Formula  Space group  Case  Method  Remark  Result  experimental value
Ga4Te2SeS  No. 6  under uniaxial strain of +2% in the [010] direction, other dimensions fixed  mTASK  -  calculated smallest direct gap 1.353 eV  -
Ni3CuAl2  No. 156  ε_biax = -2.4% in the (11-20) plane  MS-PBEl  -  density of states within about 0.2 eV of the Fermi level 0.641 states/eV per atom  -
BaIrF6  No. 166  under uniaxial strain of +1.5% in the [11-20] direction  r²SCAN  doubtful  calculated band gap 0.00 eV  -
Cu3In  No. 225  -  HSE06  -  calculated band gap 0.00 eV  -
Ba2CaSb2  No. 164  -  PBEsol  without LO-TO splitting  highest zone-center phonon 130 cm⁻¹  -
Mo2O2ICl7  No. 1  under an applied pressure of 2 GPa  rev-vdW-DF2  -  electron effective mass 1.18 electron masses  -
LiNiC2O6  No. 148  -  WC  -  magnetic moment 0.10 μB per atom  -
NbWMoSe6  No. 156  -  r2SCAN+rVV10  -  formation energy -0.77 eV per atom  -
Ca2Co3Cd  R-3m  -  PBEsol  -  volume 16.9 Å³ per atom  -
Ti2ZnN MAX phase  -  ε_biax = +1% in the (0001) plane  r²SCAN  -  density of states within about 0.2 eV of the Fermi level 0.453 states/eV per atom; energy relative to the unstrained cell 2.504 meV/atom; mean in-plane stress, positive in tension 3.414 GPa  -
YGa3  I4/mmm  -  MACE-MPA-0 (machine-learned potential)  -  volume 19.8 Å³ per atom  -
C2H6Zn  No. 14  -  r2SCAN+D4  -  calculated band gap 4.68 eV  -
pyrite-type PdSe2  -  under an applied pressure of 4 GPa  MACE-MPA-0 (machine-learned potential)  -  volume 19.4 Å³ per atom  PdSe2 (Pbca) at ambient pressure: volume = 21.20 Å³/atom (diffraction)
C8H18N4O6  P21/c  at 2 GPa  r2SCAN+rVV10  doubtful: the result may have an error that comes from the set-up or the analysis  electron effective mass 5.46 electron masses  -
TaB2  No. 166  -  PBEsol  -  volume 9.7 Å³ per atom  TaB2 (P6/mmm): volume = 8.98 Å³/atom (diffraction)
GaSc2N3  No. 63  ε_biax = +1.5% in the (100) plane  r²SCAN  -  calculated band gap 1.50 eV  -